First-principles data

Formula	Symmetry	Case	Method	Remark	Result	experiment
Sc$_{2}$PSe	Pmmn, No. 59	-	HSE	without LO-TO splitting	highest-frequency Γ mode without LO–TO splitting 360 1/cm	-
NaAgRuCl$_{6}$	P312, No. 149	-	HSE	-	magnetization M 0.22 μB/atom	-
SrIr2B2	Fddd	+4.5% biaxial strain in the (001) plane, other dimensions held	OFR2	-	density of electronic states g(E) within roughly 0.2 eV on either side of the Fermi level 0.217 states/eV per atom	-
NbSe2Cl2	-	sheet, -2% uniaxial strain in its plane, at right angles to a shortest lattice vector	LDA	-	conduction band minimum below the vacuum level 4.32 eV	-
L12 TiPd$_{3}$	-	biaxially strained by -2.4% in the (111) plane	r²SCAN	-	a 3.853 Å; ρ 10.67 g/cm^3; average nearest-neighbor distance 2.687 Å; smallest first-neighbour distance of palladium 2.687 Å; longest Pd–X distance (X = first-shell neighbor) 2.761 Å; ε$_{⊥}$ (normal to the (111) plane) 1.644 %	unstrained TiPd3 (Pm-3m): a = 3.82 Å (diffraction)
TaMoN	P4/nmm, No. 129	[001] axis strained uniaxially by +2%	HSE	-	density of electronic states g(E) within roughly 0.2 eV on either side of the Fermi level 0.182 states/eV per atom	-
CaCdOS	P6$_{3}$mc, No. 186	under uniaxial strain of +1.5% in the [0001] direction, other dimensions fixed	GGA-PBEsol	-	hole effective mass m$_{h}$* harmonically averaged over directions 0.491 m_0; total energy per atom referenced to zero strain 1.348 meV atom⁻¹; σ$_{uniaxial}$ (tensile > 0) 1.591 GPa	-
8H-SiC	P63mc	-2.4% biaxial strain in the (11-20) plane	GGA-PBEsol	-	volume 10.0 A^3/atom	unstrained SiC (8-layer polytype, P63mc): volume 10.34 Å³/atom (diffraction)
Rh$_{2}$ZnNiBi$_{8}$	I4/mmm, No. 139	-	HSE	-	theoretical bandgap 0.00 eV	-
C4H5N3O2	P1	+3% uniaxial strain along [100]	PBEsol+D3(BJ)	-	theoretical bandgap 2.42 eV	-
Al2TaC2	Immm	at 4.5 GPa	r2SCAN+SOC	-	density of electronic states g(E) within roughly 0.2 eV on either side of the Fermi level 0.335 states/eV per atom	-
LiCa$_{2}$AlSe$_{4}$	I-4, No. 82	-	rSCAN	-	hole effective mass m$_{h}$* harmonically averaged over directions 2.012 m_0	-
Mg2NbO3	C2/m	-	r²SCAN	-	average of the 6 shortest interatomic distances from the Nb site 2.244 Å	-
PuSi	Pnma	-	SevenNet-0 (machine-learned potential)	-	E$_{f}$ -0.49 eV atom⁻¹	-
CsDyO$_{2}$	R-3m, No. 166	-	GGA-PBEsol	-	mean Fermi speed 0.450 10⁵ m/s; spin polarization ratio near the Fermi energy -99.99 %; largest single-site spin moment (m$_{max}$) 4.806 μB	-
MnPt$_{2}$Sb	Fm-3m, No. 225	-	r²SCAN	-	theoretical bandgap 0.00 eV	-